We ran PBE+D3(BJ) on CdSnO2 (I4mm) (on the lattice of MgSnO2) and found that its lowest optical phonon at the zone centre (negative if imaginary) is 120.7 cm⁻¹.
We ran PET-MAD-S 1.6 (machine-learned potential) on B2PSb (P3m1) and found that its lowest optical phonon at the zone centre (negative if imaginary) is 153.1 cm⁻¹.
We ran PET-OMat-S (machine-learned potential) on Ag3In5Sn3Sb (Amm2) (remark: doubtful: it relaxed to a cell whose proportions differ from the given one's by over 8%) and found that its lowest optical phonon at the zone centre (negative if imaginary) is 22.44 cm⁻¹.
When CuAu-ordered GaP0.5As0.5 is calculated with GFN1-xTB (tight binding), the lowest optical phonon at the zone centre (negative if imaginary) is 75.92 cm⁻¹.
We ran GFN1-xTB (tight binding) on tetragonal ordered InP0.5As0.25Sb0.25 (P-4m2) (6 GPa) and found that its lowest optical phonon at the zone centre (negative if imaginary) is -52.69 cm⁻¹.
We ran PBE on trigonal BeZnSe2 (P3m1) (+4.5% [0001]/[11-20] shear strain) and found that its lowest optical phonon at the zone centre (negative if imaginary) is 72.82 cm⁻¹ and its mean electronic relative permittivity is 6.505.
When AlGaP2 (P-4m2) is calculated with PET-OMAD-S (machine-learned potential), the lowest optical phonon at the zone centre (negative if imaginary) is 113.6 cm⁻¹.
We ran PET-OMat-S (machine-learned potential) on monoclinic ScVAlAs (Pm) and found that its lowest optical phonon at the zone centre (negative if imaginary) is 77.05 cm⁻¹.
When tetragonal PtCuAl2 (P4mm) is calculated with EAM (force field) (remark: doubtful: it relaxed to a cell whose proportions differ from the given one's by over 8%), the lowest optical phonon at the zone centre (negative if imaginary) is 107.1 cm⁻¹.
When m-HfO2 is calculated with MACE-MPA-0 (machine-learned potential), the lowest optical phonon at the zone centre (negative if imaginary) is 96.15 cm⁻¹.
We ran PBEsol on tetragonal ordered Mg0.5Zn0.5Te (P-4m2) and found that its lowest optical phonon at the zone centre (negative if imaginary) is 52.73 cm⁻¹, its mean electronic relative permittivity is 7.162 and its long-wavelength refractive index (mean over directions) is 2.676.
When Sc2AgSn (F-43m) (on the lattice of Li2AgSn) is calculated with MACE-MPA-0 (machine-learned potential), the lowest optical phonon at the zone centre (negative if imaginary) is 140.3 cm⁻¹.
We ran PBE on trigonal ordered Ga0.5Al0.5N (P3m1) ((0001) biaxial strain, ε = +0.75%) and found that its lowest optical phonon at the zone centre (negative if imaginary) is 184.5 cm⁻¹, its mean electronic relative permittivity is 5.197, its long-wavelength refractive index (mean over directions) is 2.280 and its birefringence (extraordinary less ordinary index) is 0.031. When Ga0.5Al0.5N (alloy, P63mc) is measured, the electronic permittivity is 4.4 (film, in the basal plane, infrared ellipsometry).
When trigonal PbSi4C5 (P3m1) is calculated with PET-OMat-S (machine-learned potential), the lowest optical phonon at the zone centre (negative if imaginary) is 71.01 cm⁻¹.
We ran PET-OMat-S (machine-learned potential) on tetragonal NbO2 (P4_2/mnm) (in the unit cell of VO2) (remark: doubtful: it relaxed to a cell whose proportions differ from the given one's by over 8%) and found that its lowest optical phonon at the zone centre (negative if imaginary) is -196.0 cm⁻¹.
We ran SevenNet-l3i5 (machine-learned potential) on tetragonal LiCuGa2Se4 (I-4) and found that its lowest optical phonon at the zone centre (negative if imaginary) is 62.40 cm⁻¹.
We ran SevenNet-l3i5 (machine-learned potential) on rhombohedral Sb (R-3m) (-2.25% [1-100] uniaxial strain) and found that its lowest optical phonon at the zone centre (negative if imaginary) is 94.98 cm⁻¹.
When TiSiO4 (Fmmm) is calculated with SevenNet-0 (machine-learned potential), the lowest optical phonon at the zone centre (negative if imaginary) is -82.37 cm⁻¹.
We ran MACE-MPA-0 (machine-learned potential) on orthorhombic ordered Hf0.5Ti0.5NbN2 (Pmm2) and found that its lowest optical phonon at the zone centre (negative if imaginary) is 124.8 cm⁻¹.
We ran SevenNet-0 (machine-learned potential) on orthorhombic K2TiWO6 (Amm2) and found that its lowest optical phonon at the zone centre (negative if imaginary) is 81.03 cm⁻¹.
We ran PET-OMat-S (machine-learned potential) on monoclinic Ag3PbP7 (P2_1/m) and found that its lowest optical phonon at the zone centre (negative if imaginary) is 35.33 cm⁻¹.
When hexagonal RhAl (P-6m2) is calculated with r2SCAN, the lowest optical phonon at the zone centre (negative if imaginary) is 225.7 cm⁻¹.
When tetragonal ordered Ga0.8Al0.2Sb (I-4) is calculated with PET-OMat-S (machine-learned potential), the lowest optical phonon at the zone centre (negative if imaginary) is 67.47 cm⁻¹.
We ran PET-OMat-S (machine-learned potential) on tetragonal NaAuB2Te4 (I422) and found that its lowest optical phonon at the zone centre (negative if imaginary) is -52.78 cm⁻¹.